Calculated properties

crystal & space group & theory & result & experimental value \\
\hline
TiOCl & Pmmn, orthorhombic & vdW-DF-cx & isotropic shear modulus 27.9 GPa; isotropic Young's modulus 65.1 GPa; isotropic Poisson's ratio 0.168; elastic constant C11 145 GPa; elastic constant C12 -1.5 GPa; elastic constant C13 9.8 GPa & - \\
3C-SiC & F-43m & vdW-DF3-opt2 & isotropic shear modulus 188 GPa; isotropic Young's modulus 438 GPa; isotropic Poisson's ratio 0.162; elastic constant C11 387 GPa; elastic constant C12 130 GPa; elastic constant C13 130 GPa & shear modulus 168 GPa (β, single crystal, unrelaxed, resolved on {111}<110> slip system, from measured elastic constants), Young's modulus 400 GPa (β, ceramic), Poisson's ratio 0.14 (3C (β)), C11 390 GPa (cubic), C12 142 GPa (β, single crystal, 298 K) \\
tetragonal AgGaS$_{2}$ & - & r2SCANh & isotropic shear modulus 20.7 GPa; isotropic Young's modulus 56.5 GPa; isotropic Poisson's ratio 0.364; elastic constant C11 91.3 GPa; elastic constant C12 60.0 GPa; elastic constant C13 60.1 GPa & shear modulus 19 GPa, Young's modulus 52 GPa, Poisson's ratio 0.37, C11 87.9 GPa (chalcopyrite, Brillouin scattering), C12 58.4 GPa (tetragonal, single crystal, 298 K), C13 59.2 GPa (tetragonal, single crystal, 298 K) \\
LaB$_{6}$ & Pm-3m, cubic & PBEsol & isotropic shear modulus 134 GPa; isotropic Young's modulus 322 GPa; isotropic Poisson's ratio 0.204; elastic constant C11 489 GPa; elastic constant C12 27.0 GPa; elastic constant C13 27.0 GPa & Young's modulus 479 GPa (298 K), Poisson's ratio 0.2, C11 453.3 GPa (single crystal, 300 K, sound velocity), C12 18 GPa (single crystal, 200 K, ultrasonic) \\
rock-salt BaS & Fm-3m & r2SCANh & isotropic shear modulus 26.2 GPa; isotropic Young's modulus 65.8 GPa; isotropic Poisson's ratio 0.255; elastic constant C11 98.6 GPa; elastic constant C12 17.7 GPa; elastic constant C13 17.7 GPa & - \\
α-MoSi$_{2}$ & I4/mmm, tetragonal & HSE06+D3 & isotropic shear modulus 226 GPa; isotropic Young's modulus 521 GPa; isotropic Poisson's ratio 0.156; elastic constant C11 480 GPa; elastic constant C12 140 GPa; elastic constant C13 106 GPa & shear modulus 162.9 GPa (tetragonal, 298 K, sample density 5.966 g/cm3, about 95% dense), Young's modulus 400 GPa (298 K), Poisson's ratio 0.165 (tetragonal), C11 410 GPa (C11b, single crystal, 0 K values), C12 104.2 GPa, C13 83.8 GPa \\
ZnSO4·7H2O & P212121 & r2SCAN & isotropic shear modulus 11.7 GPa; isotropic Young's modulus 30.7 GPa; isotropic Poisson's ratio 0.317; elastic constant C11 41.6 GPa; elastic constant C13 22.5 GPa; elastic constant C33 36.5 GPa & - \\
GaN & - & SCAN & isotropic shear modulus 118 GPa; isotropic Young's modulus 296 GPa; isotropic Poisson's ratio 0.257; elastic constant C11 373 GPa; elastic constant C12 142 GPa; elastic constant C13 94.9 GPa & shear modulus 120 GPa (isotropic average), Young's modulus 294 GPa, Poisson's ratio 0.23 (biaxial strain, survey of literature data, x-ray lattice strain), C11 390 GPa (298 K), C12 145 GPa (wurtzite, single crystal, bulk), C13 106 GPa (single crystal, 300 K) \\
Cs$_{2}$AgBiCl$_{6}$ double perovskite & - & revPBE & isotropic shear modulus 4.26 GPa; isotropic Young's modulus 11.8 GPa; isotropic Poisson's ratio 0.384; elastic constant C11 19.5 GPa; elastic constant C12 15.6 GPa; elastic constant C13 15.6 GPa & C11 42.8 GPa (single crystal, 293 K, Brillouin light scattering), C12 21.2 GPa (single crystal, 293 K, Brillouin light scattering) \\
h-LuMnO$_{3}$ & P6$_{3}$cm, hexagonal & vdW-DF-cx & isotropic shear modulus 74.0 GPa; isotropic Young's modulus 194 GPa; isotropic Poisson's ratio 0.312; elastic constant C11 229 GPa; elastic constant C12 122 GPa; elastic constant C13 131 GPa & - \\
orthorhombic gadolinium orthoferrite & - & LDA & isotropic shear modulus 84.1 GPa; isotropic Young's modulus 226 GPa; isotropic Poisson's ratio 0.341; elastic constant C11 287 GPa; elastic constant C12 185 GPa; elastic constant C13 216 GPa & - \\
fluorite CdF2 & Fm-3m & vdW-DF2 & isotropic shear modulus 26.4 GPa; isotropic Young's modulus 72.4 GPa; isotropic Poisson's ratio 0.368; elastic constant C11 157 GPa; elastic constant C12 58.8 GPa; elastic constant C13 58.8 GPa & shear modulus 32.62 GPa (fluorite, 295 K, Hill average of single-crystal constants, ultrasonic pulse), Poisson's ratio 0.358 (fluorite, 295 K, Hill average of single-crystal constants, ultrasonic pulse), C11 182.7 GPa, C12 68 GPa (fluorite, single crystal, 300 K, ultrasonic) \\
chalcopyrite CdSiP$_{2}$ & - & revPBE+D3 & isotropic shear modulus 38.2 GPa; isotropic Young's modulus 99.8 GPa; isotropic Poisson's ratio 0.305; elastic constant C11 126 GPa; elastic constant C12 63.7 GPa; elastic constant C13 71.6 GPa & - \\
AgAuTe4 & P2/c & optB88-vdW & isotropic shear modulus 19.5 GPa; isotropic Young's modulus 49.2 GPa; isotropic Poisson's ratio 0.263; elastic constant C11 58.8 GPa; elastic constant C12 27.4 GPa; elastic constant C13 22.4 GPa & - \\
zircon-type LuPO4 & I41/amd & revPBE & isotropic shear modulus 62.9 GPa; isotropic Young's modulus 162 GPa; isotropic Poisson's ratio 0.288; elastic constant C11 223 GPa; elastic constant C12 24.9 GPa; elastic constant C13 90.7 GPa & shear modulus 73.3 GPa (Hill average of elastic constants measured by Brillouin scattering), Young's modulus 192.1 GPa (Hill average of elastic constants measured by Brillouin scattering), Poisson's ratio 0.31 (Hill average of elastic constants measured by Brillouin scattering), C11 320 GPa (Brillouin scattering), C12 36 GPa (Brillouin scattering), C13 115 GPa (Brillouin scattering) \\
cubic BaTiO$_{3}$ & Pm-3m, cubic & PBEsol & isotropic shear modulus 117 GPa; isotropic Young's modulus 288 GPa; isotropic Poisson's ratio 0.234; elastic constant C11 319 GPa; elastic constant C12 111 GPa; elastic constant C13 111 GPa & Young's modulus 120 GPa (cubic, ceramic, above Tc), C11 214 GPa (cubic), C12 140 GPa (cubic); BaTiO3 (P4mm): Poisson's ratio 0.3 (ceramic, approximate value); BaTiO3 (tetragonal, P4mm): shear modulus 67 GPa (polycrystal, 293 K) \\